DFT results

monoclinic Ti2N2O [C2/m] | MACE-MPA-0 (machine-learned potential) | volume per atom 11 Å³ per atom
cubic TaMn4Ru [F-43m], -2% biaxial strain in the (111) plane | rVV10 | volume per atom 12 Å³ per atom
monoclinic Ag3NbS2Te2 [C2] | PET-OMat-S (machine-learned potential) | volume per atom 28 Å³ per atom
triclinic CaInAlCl5F [P1] | LDA | volume per atom 23 Å³ per atom
KNO2 [Cm] | HSE | volume per atom 19 Å³ per atom; vs observed: volume 18.41 Å³/atom (diffraction)
trigonal NaCu3S2 [P-3m1] | r²SCAN | volume per atom 21 Å³ per atom
cubic iron monosilicide (FeSi) [Pm-3m], +2% biaxial strain in the (110) plane | r²SCAN | volume per atom 10 Å³ per atom
monoclinic Sr2AgCuS4 [C2/m] | r²SCAN | volume per atom 24 Å³ per atom
rhombohedral Sc2ZnO4 [R3m], at 12 GPa | r²SCAN | volume per atom 11 Å³ per atom
orthorhombic WSi3C4 [Amm2], -3% biaxial strain in the (001) plane | HSE | volume per atom 11 Å³ per atom
rhombohedral ordered Mg0.5Hg0.5S [R-3m] | PBEsol+D3(BJ) | volume per atom 23 Å³ per atom
tetragonal Ag2AlBSe4 [I-4] | LDA | volume per atom 21 Å³ per atom
rhombohedral ZrCu3NiGa [R3m] | GGA-PBEsol | volume per atom 13 Å³ per atom
PdPt3S4 [Fmmm] | TM | volume per atom 18 Å³ per atom
cubic CuNiCo4 [F-43m] | r²SCAN | volume per atom 12 Å³ per atom
tetragonal Nb3C2 [P4/mbm] | HSE | volume per atom 12 Å³ per atom
Ga2S2Se [Cc] | PBEsol+D3(BJ) | volume per atom 21 Å³ per atom
rhombohedral perovskite lanthanum aluminium oxide, -1.6% uniaxial strain along [0001] | r²SCAN | volume per atom 11 Å³ per atom; vs observed: unstrained LaAlO3 (R-3c): volume 10.85 Å³/atom (diffraction)
hexagonal Be2Ta [P6/mmm] | LAK | volume per atom 12 Å³ per atom
CdPd5As [P4/mmm] | SCAN | volume per atom 16 Å³ per atom
Sn3Pb3C4Ge2 [Cm] | LDA | volume per atom 20 Å³ per atom
wurtzite mercury(II) telluride | GGA-PBEsol | volume per atom 35 Å³ per atom; vs observed: HgTe (F-43m): volume 34.01 Å³/atom (diffraction)
cubic LiAu2Si [Fm-3m] | r2SCAN+rVV10 | volume per atom 15 Å³ per atom
cubic antiperovskite Sr3SiO [Pm-3m] | r²SCAN | volume per atom 26 Å³ per atom; vs observed: Sr3SiO (Pnma): volume 25.54 Å³/atom (diffraction)
zinc blende manganese monotelluride | TPSS (remark: not the ground state) | volume per atom 32 Å³ per atom; vs observed: MnTe (P63/mmc): volume 25.25 Å³/atom (diffraction)
rhombohedral GaSb3STe5 [R3m], at 1 GPa | rVV10 | volume per atom 30 Å³ per atom
monoclinic Nb2S5 [C2/c] | PET-OMat-S (machine-learned potential) | volume per atom 25 Å³ per atom
Rh2PtAl [P4/mmm] | N12 | volume per atom 14 Å³ per atom
tetragonal LiCdPTe4 [I-4], -2.4% uniaxial strain along [110] | PET-OMat-S (machine-learned potential) | volume per atom 35 Å³ per atom
orthorhombic PbHg3S2Te2 [Amm2] | LDA | volume per atom 29 Å³ per atom
monoclinic TaNb2N [C2/m] | r²SCAN | volume per atom 15 Å³ per atom
orthorhombic Ag2InCl3 [Immm] | MACE-MPA-0 (machine-learned potential) | volume per atom 27 Å³ per atom